Calculated properties

1. Heusler MgPd₂Sb, (110) slab, 11.4 Å thick film: HSE06 vacuum work function 4.32 eV
2. Y₄CTe₂ (space group C2/m), (001) slab, 21.8 Å thick film: r2SCAN+SOC vacuum work function 2.73 eV
3. Ag₄CuS₂ (space group R-3m), (0001) slab, 7.1 Å thick film: r2SCAN vacuum work function 4.51 eV
4. MgScNi, (001) thin film, roughly 8 angstroms thick, using the ordered phase's crystallographic axes: HSE06 vacuum work function 3.64 eV
5. rhombohedral Po, (10-10) slab, 8.2 Å thick film: PBEsol vacuum work function 4.30 eV
6. Ge₂Te₃ (space group R-3m), (11-20) slab, 10.1 Å thick film: r2SCAN vacuum work function 4.94 eV
7. Ag₂AsSe₃ (space group Imm2), (010) slab, 12.0 Å thick film: r2SCAN (remark: doubtful) vacuum work function 5.40 eV
8. ordered GaTe₀.₅S₀.₅, Sn substituting for Ga (next to 1 Ga and 3 Te) in a sheet, on 1 of 18 sublattice sites: WC (remark: doubtful) vacuum work function 3.84 eV
9. Y₂NiZn, (110) thin film, approximately 10 Å thick: vdW-DF-cx vacuum work function 2.68 eV
10. Ag₃Sn₄ (space group C2/m), (001) slab, 16.6 Å thick film: HSE12s vacuum work function 4.21 eV
11. MgRuAs (space group P-62m), (10-10) surface, 5.8 Å film: HSE12 vacuum work function 4.01 eV
12. α-FeSi₂, (110) slab, 9.5 Å thick film: r2SCAN vacuum work function 4.93 eV; vs expt.: FeSi2 (Cmce): work function 4.7 eV (film, ultraviolet photoelectron spectroscopy)